Within PET-OMAD-S (machine-learned potential), Sb4SSe5 [No. 12] is found to have a formation energy of -0.20 eV atom⁻¹.

Within HSE, Sn2Zn3Te2O3 [No. 1] is found to have a formation energy of -0.83 eV atom⁻¹.

Within SOGGA, LaInCuTeSe2 [No. 6] (remark: doubtful: it includes the strain energy of another functional's geometry) is found to have a formation energy of -0.78 eV atom⁻¹.

TaWMoCo5 [No. 38] was studied in r²SCAN (remark: doubtful), where its formation energy equals 0.12 eV atom⁻¹.

Within GGA-PBEsol, Li2GaMnSe4 [No. 10] (spin-polarized, FM) is found to have a formation energy of -0.74 eV atom⁻¹.

Within WC, NiMoCl6 [No. 148] (remark: doubtful: it includes the strain energy of another functional's geometry) is found to have a formation energy of -0.78 eV atom⁻¹.

SmAg2Zn [C2/c] was studied in GGA-PBEsol, where its formation energy equals -0.22 eV atom⁻¹.

Within HSE, MgTa2S4 [No. 58] is found to have a formation energy of -1.35 eV atom⁻¹.

Within SevenNet-l3i5 (machine-learned potential), Hf2ZrSnTe6S2 [No. 10] (remark: doubtful: it includes the strain energy of another functional's geometry) is found to have a formation energy of -0.82 eV atom⁻¹.

Within GGA-PBEsol, Zn7Al [No. 225] is found to have a formation energy of 0.03 eV atom⁻¹.

Pd3Au [No. 65] was studied in RPA@r²SCAN, where its formation energy equals -0.04 eV atom⁻¹.

Within GGA-PBEsol, Rb2MoOCl5 [I4mm] is found to have a formation energy of -1.63 eV atom⁻¹.

Within GGA-PBEsol, Cd5Se4Te [Immm] is found to have a formation energy of -0.42 eV atom⁻¹.

Within r²SCAN+rVV10, B20 RhGe [P213] (remark: doubtful: it includes the strain energy of another functional's geometry) is found to have a formation energy of -0.52 eV atom⁻¹. Experiment gives RhGe (Pnma) a formation enthalpy of -113.8 kJ/mol, or -0.5897 eV/atom (direct synthesis calorimetry).

Ti4C3O [No. 166] was studied in LDA (remark: doubtful: it includes the strain energy of another functional's geometry), where its formation energy equals -1.47 eV atom⁻¹.

Within LDA, Zr2TiS2Se4 [No. 156] (remark: doubtful: it includes the strain energy of another functional's geometry) is found to have a formation energy of -1.36 eV atom⁻¹.

Within GGA-PBEsol, Ru8Co [No. 139] is found to have a formation energy of 0.52 eV atom⁻¹.

Within r²SCAN, BaSrNiSbO6 [No. 216] is found to have a formation energy of -2.14 eV atom⁻¹.

AgSi2Bi2As [Cc] was studied in r²SCAN+rVV10 (remark: doubtful: it includes the strain energy of another functional's geometry), where its formation energy equals 0.31 eV atom⁻¹.

C14H14N4Se6 [No. 2] was studied in r²SCAN+D3(BJ)-ATM, where its formation energy equals 0.04 eV atom⁻¹.

Ti3Ru3C4 [P3m1] was studied in LDA (remark: doubtful: it includes the strain energy of another functional's geometry), where its formation energy equals 0.03 eV atom⁻¹.

Mo4Fe [No. 87] was studied in r²SCAN, where its formation energy equals 0.13 eV atom⁻¹.

Within MACE-MPA-0 (machine-learned potential), Ir4BSi [No. 12] is found to have a formation energy of -0.22 eV atom⁻¹.

LiSeAsTe [No. 8] was studied in PET-OMat-S (machine-learned potential), where its formation energy equals -0.41 eV atom⁻¹.

CuV2O6 [No. 38] was studied in HSE, where its formation energy equals -2.00 eV atom⁻¹.

COSe [No. 160] was studied in SevenNet-l3i5+D3(BJ) (machine-learned potential), where its formation energy equals -0.26 eV atom⁻¹.

Ir3Pt4Cu [No. 123] was studied in MACE-MPA-0 (machine-learned potential), where its formation energy equals 0.05 eV atom⁻¹.

Within r²SCAN, KIrS2 [No. 194] is found to have a formation energy of -0.89 eV atom⁻¹.

LiCuIn2Se2S2 [No. 5] was studied in GGA-PBEsol, where its formation energy equals -0.68 eV atom⁻¹.

P3AsS6 [No. 11] was studied in rev-vdW-DF2, where its formation energy equals -0.15 eV atom⁻¹.

Within LDA, V4CrMn [No. 123] is found to have a formation energy of -0.17 eV atom⁻¹.

Within LDA, CoRuAl [I4mm] (remark: doubtful: it includes the strain energy of another functional's geometry) is found to have a formation energy of -0.25 eV atom⁻¹.